At the HSE level, Y2Te3 [Fddd] (temperature: 300) shows a κph at 300 K along the most thermally conductive direction, from the BTE at the HSE06 level of 2.64 W m-1 K-1, an average isotopically pure lattice thermal conductivity at 300 K (BTE, HSE06) of 2.52 W m-1 K-1, a HSE06-BTE ratio of four-phonon to total scattering for heat-conducting modes at T = 300 K of 5.5 %, a HSE06 BTE mean free path Λ50 at 50% thermal conductivity accumulation at 300 K of 64.5 nm, a 300 K lattice thermal conductivity (LTC) along a from the Peierls–Boltzmann equation using HSE06 of 2.43 W m-1 K-1 and a b-axis lattice thermal conductivity at 300 K (HSE06, phonon BTE) of 2.64 W m-1 K-1.
According to r²SCAN, tetragonal ordered CuIn0.5Ga0.5S2 [No. 121] has a ρ of 4.61 g/cc, an energy relative to the most stable decomposition products of 3 meV atom⁻¹ and a cohesive energy of 3.77 eV/atom.
At the Boltzmann equation in r2SCAN, with Al's mass set to 69.7 level, CF-type CaAl2O4 (temperature: 300, mass of: Al, mass: 69.7) shows a wave-like tunneling fraction of the lattice thermal conductivity at 300 K from the Boltzmann transport equation in r2SCAN with the mass of one element altered of 5.76 %, a Γ_4ph/Γ_total of heat-carrying phonons at 300 K (r2SCAN, BTE, mass of one element changed) of 2.5 %, a mean free path Λ50 at which the normalized cumulative κ_lat reaches 0.5 (r²SCAN BTE, one element's mass modified, T = 300 K) of 35.6 nm, a r2SCAN phonon thermal conductivity in the a direction at 300 K from Boltzmann transport theory with one element's mass artificially altered of 9.69 W m-1 K-1, a b-axis lattice thermal conductivity at 300 K (BTE, r2SCAN) with the atomic mass of one element changed of 16.89 W m-1 K-1 and a phonon thermal conductivity in the c direction at 300 K from the BTE with r2SCAN force constants and one element assigned a different mass of 9.46 W m-1 K-1.
According to r²SCAN, monoclinic NiV4S8 [No. 12] has a 1/α at 30.4 nm (TDDFT) of 64.6 nm, a 1/α at 58.4 nm (TDDFT) of 9.2 nm, a TD-DFT reflectivity R at λ = 30.4 nm of 0.16 % and a TD-DFT reflectivity R at λ = 58.4 nm of 27.8 %.
As measured, B4C (trigonal, R-3m) has a thermal conductivity of 29 W/(m K). At the Boltzmann equation in r2SCAN level, B4C [Cm] shows a coherence fraction κC/(κP + κC) at 300 K from r2SCAN BTE calculations of 0.21 %, a max-to-min anisotropy ratio of the phonon thermal conductivity at 300 K from r²SCAN BTE calculations of 1.16, a smallest eigenvalue of the κL tensor at 300 K (r2SCAN-BTE) of 144.21 W m-1 K-1, an average phonon linewidth-to-frequency ratio at 300 K from the Boltzmann transport equation with r2SCAN of 0.18 % and an orientationally averaged κ_lat at 300 K from r2SCAN of 154.9 W m-1 K-1.
According to HSE, cubic Sc3Al5O12 [No. 230] has a cell volume per atom of 10 A^3/atom.
According to Boltzmann equation in r2SCAN, with Sr's mass set to 40.1, SrTeO3 [R-3] (temperature: 300, mass of: Sr, mass: 40.1) has a wave-like tunneling fraction of the lattice thermal conductivity at 300 K from the Boltzmann transport equation in r2SCAN with the mass of one element altered of 42.71 %, a Γ_4ph/Γ_total of heat-carrying phonons at 300 K (r2SCAN, BTE, mass of one element changed) of 32.8 %, a mean free path Λ50 at which the normalized cumulative κ_lat reaches 0.5 (r²SCAN BTE, one element's mass modified, T = 300 K) of 11.6 nm, a r2SCAN phonon thermal conductivity in the a direction at 300 K from Boltzmann transport theory with one element's mass artificially altered of 1.01 W m-1 K-1, a b-axis lattice thermal conductivity at 300 K (BTE, r2SCAN) with the atomic mass of one element changed of 1.01 W m-1 K-1 and a phonon thermal conductivity in the c direction at 300 K from the BTE with r2SCAN force constants and one element assigned a different mass of 1.09 W m-1 K-1.
According to r²SCAN, Rh5Pt2 [C2/m] has a shear modulus G of 141 GPa and a modulus of elasticity of 363 GPa.
At the BSE on r2SCAN level, Ca2(CN2)F2 [P-3m1] shows a C K-edge linear dichroism of 20.90 Mb and a BSE depth of the lowest-energy C K-edge XAS peak below the CBM of 3.7 eV.
According to r²SCAN, Pt2Mo-type MoNi2 [No. 71] has an RMS Fermi velocity vF,rms of 4.43 10⁵ m/s, an a-axis plasma frequency of 6.95 eV, a plasma energy along the b direction of 4.80 eV and an unscreened plasma frequency along c of 4.08 eV.
When CdTe (F-43m) is measured, the band gap is 1.45 eV (bulk). At the HSE level, zinc-blende CdTe [F-43m] shows a computed lowest direct bandgap of 1.51 eV.
According to HSE, tetragonal Zn5In2Te8 [No. 119] has a computed lowest direct bandgap of 1.49 eV, a computed Eg^SOC of 1.23 eV, a ρ of 5.55 g/cc and an energy relative to the most stable decomposition products of 11 meV atom⁻¹.
According to Eliashberg theory (on r2SCAN's linear response, with PBEsol's spin-orbit correction), Pb4Sb3 [R-3m] has a linear specific heat coefficient γel (r2SCAN, incl. any SOC correction) of 10.00 mJ/(mol K²), an anisotropic Eliashberg Tc with the r2SCAN functional (incl. SOC correction, if any) of 1.3 K, an electron-phonon coupling parameter λel-ph of 0.63, a superconducting critical temperature Tc from the isotropic Eliashberg equations of 1.2 K, a r2SCAN London penetration depth λL in the clean limit, including any SOC correction of 64 nm and an intrinsic coherence length ξ0 (r²SCAN, SOC-corrected where applicable) of 498 nm.
According to derived from displacements and Berry phases for the dielectric response (r2SCAN+U), CrP2O7 [P21] has an average frequency ω_avg of the polar lattice vibrations of 359 cm^-1.
At the r²SCAN level, Ta2NiB2 [P4/mbm] shows a ρ of 13.22 g/cc, an energy relative to the most stable decomposition products of 76 meV atom⁻¹, a cohesive energy of 7.27 eV/atom and a density of states at the Fermi level of 0.46 per eV per atom.
At the r²SCAN level, the (2 1 0) face of cubic ordered W0.25Mo0.75 [No. 225] shows a surface energy of 3.5 J/m2.
At the r2SCAN+rVV10 level, the (131) surface of Ag2Se3 [Fdd2] (remark: perhaps lowered by a distortion) shows a surface energy of 0.4 J/m2.
According to r2SCAN with independent particles and HSE06's gap, where absorption reaches 1 per μm, rhombohedral LaAlO3 [R-3c] (gap: HSE06, wavelength: 589, thickness: 500) (remark: 0.44 eV above the gap) has a photon energy at α = 1 × 10⁴ cm⁻¹ of 5.92 eV.
In experiments on BAs (F-43m), the shear modulus is 128 GPa (cubic) and the Young's modulus is 388 GPa (cubic, single crystal). According to r2SCAN+U+rVV10, zincblende BAs has a shear modulus G of 138 GPa and a modulus of elasticity of 313 GPa.
At the r2SCAN+U level, orthorhombic Ca3Mn2O7 [No. 36] shows a MFP above which phonons contribute half of κL at 300 K from the Boltzmann transport equation with r²SCAN+U of 39.8 nm and a Γ_4ph/Γ_total of heat-carrying phonons at 300 K (r2SCAN+U, BTE) of 8.9 %.
At the r²SCAN level, LiNbO3-type MgTiO3 [No. 161] shows a net magnetization of 0.0 μB/atom.
At the r²SCAN level, monoclinic Ba5LaO6 [No. 12] shows a shear modulus G of 40 GPa and a modulus of elasticity of 103 GPa.
According to r2SCAN+rVV10, rhombohedral InSiS [No. 166] has a ρ of 3.98 g/cc, an energy relative to the most stable decomposition products of 35 meV atom⁻¹ and a cohesive energy of 3.95 eV/atom.
According to r2SCAN with independent particles and HSE06's gap, orthorhombic Sb5O7I [No. 34] has an Abbe number Vd of 15.7, a difference in optical absorption threshold between polarizations of 0.12 eV, an ion-clamped dielectric constant within the independent-particle approximation (IPA) of 4.50, a maximum theoretical power conversion efficiency (PCE) of a solar absorber layer 500 nm thick of 0.6 % and an optical absorption coefficient α at 589 nm of 0.00 per μm.
At the r²SCAN level, tetragonal CaPdAlSi2 [No. 119] shows a net magnetization of 0.0 μB/atom.
According to r²SCAN, cubic ordered Mg0.75Cd0.25S [No. 215] has a largest principal value of the r2SCAN BTE lattice thermal conductivity tensor at 300 K of 12.83 W m-1 K-1.
Measurements on KAgO (I4/mmm) find a volume of 22.40 Å³/atom (diffraction). According to HSE, tetragonal KAgO [No. 139] has a cell volume per atom of 23 A^3/atom.
According to phonons at Γ and the response to a field (r2SCAN+rVV10), rhombohedral ordered SrSe0.75S0.25 [No. 166] has a total (electronic + ionic) dielectric constant passed to AMSET of 10.2 and an effective polar-optical-phonon (POP) energy of 28 meV.
According to r2SCAN+rVV10, for the best-conducting or the mean polarisation, Hf2CSe [P63/mmc] (wavelength: 633, thickness: 10) (remark: above a zero of ε1 at 0.80 eV that is too damped to count) has an energy of the lowest-lying plasmon mode for the most conducting or the mean polarization of 21.36 eV.
According to r²SCAN, trigonal Mn5Co6Ga [No. 164] has a cell volume per atom of 12 A^3/atom.
At the r²SCAN level, the (1 0 -1) face of monoclinic ordered CdGeAs1.5P0.5 [No. 5] shows a surface energy of 0.7 J/m2.
According to r²SCAN, MgCd2Te3 [Cc] has a largest principal value of the r2SCAN BTE lattice thermal conductivity tensor at 300 K of 4.15 W m-1 K-1 and a r2SCAN gain in phonon thermal conductivity at 300 K with all elements monoisotopic of 1.16 %.